Calculated properties

According to PET-OMat-S (machine-learned potential), WRu$_{2}$Al [Fm$\bar{3}$m] has a cell volume per atom of 14.3 A^3/atom.
According to PET-MAD-S 1.6 (machine-learned potential), MoH [P4$_{2}$/mmc] has a cell volume per atom of 9.3 A^3/atom.
According to SevenNet-0 (machine-learned potential), Ag$_{4}$SnSe$_{2}$S$_{2}$ [P$\bar{4}$2$_{1}$m] (remark: without LO-TO splitting) has a maximum zone-center phonon frequency (no LO-TO splitting) of 292 cm^-1.
At the PBE level, half-Heusler TaFeSb shows a hole effective mass (harmonic mean over directions) of 0.957 m_0, a Hill-averaged shear modulus G$_{H}$ of 90.08 GPa, a polycrystalline Young's modulus (Hill) of 230.8 GPa, a C11 of 326.0 GPa and a C12 of 100.6 GPa.
At the r²SCAN+D3(BJ) level, TiZrS$_{4}$ [P$\bar{3}$m1] ((0001) plane strained biaxially by -1.2%) shows a cell parameter a of 3.506 Å, a c-axis lattice parameter of 23.10 Å, a density of 3.611 g/cm3, a mean nearest-neighbor separation of 2.484 Å, a minimum distance from Zr to its nearest neighbors of 2.528 Å and a longest center-to-vertex distance in the Zr coordination polyhedron of 2.528 Å.
According to PBE, pyrochlore Bi$_{2}$Sn$_{2}$O$_{7}$ [Fd$\bar{3}$m] (ε_[001] = +2%, uniaxial) has a m$_{e}$* of 0.39 m_0.
When Si (Fd-3m) is measured, the smallest direct gap is 3.4 eV (300 K). According to HSE06, diamond cubic Si has a computed direct band gap of 3.361 eV.
At the PET-OMAD-S (machine-learned potential) level, InBN$_{2}$ [P$\bar{6}$m2] shows a lowest zone-center optical phonon frequency (negative if imaginary) of -688.4 cm^-1.
At the PBE level, TlInSSe [P4/mmm] ((100) plane strained biaxially by +3.6%) shows a computed E$_{gap}$ of 0.00 eV.
Experiment gives MoAl5 (P6322) a volume of 15.43 Å³/atom (diffraction). According to PET-MAD-S 1.6 (machine-learned potential), MoAl$_{5}$ [P6$_{3}$22] has a cell volume per atom of 15.1 A^3/atom.
According to PBE, BaAg$_{2}$Ga [R$\bar{3}$m] ((0001) plane strained biaxially by +1.5%) has a computed E$_{gap}$ of 0.00 eV.
At the SevenNet-0 (machine-learned potential) level, a 2D form of NbSe$_{2}$ shows a formation energy of -0.85 eV atom⁻¹.
According to PET-MAD-S 1.6 (machine-learned potential), SiGe$_{5}$N$_{8}$ [I$\bar{4}$] (remark: without LO-TO splitting) has a maximum zone-center phonon frequency (no LO-TO splitting) of 881 cm^-1.
At the r2SCAN level, RuPtGeSi [P21] shows a Pt-site bond length averaged over the 13 nearest neighbours of 2.771 Å.
According to rev-vdW-DF2, TaNiSi$_{2}$ [I4/mmm] has a cell volume per atom of 13.6 A^3/atom.
According to HSE06, VSe2 [P-3m1] (on the lattice of HfSe2) has a computed E$_{gap}$ of 0.00 eV.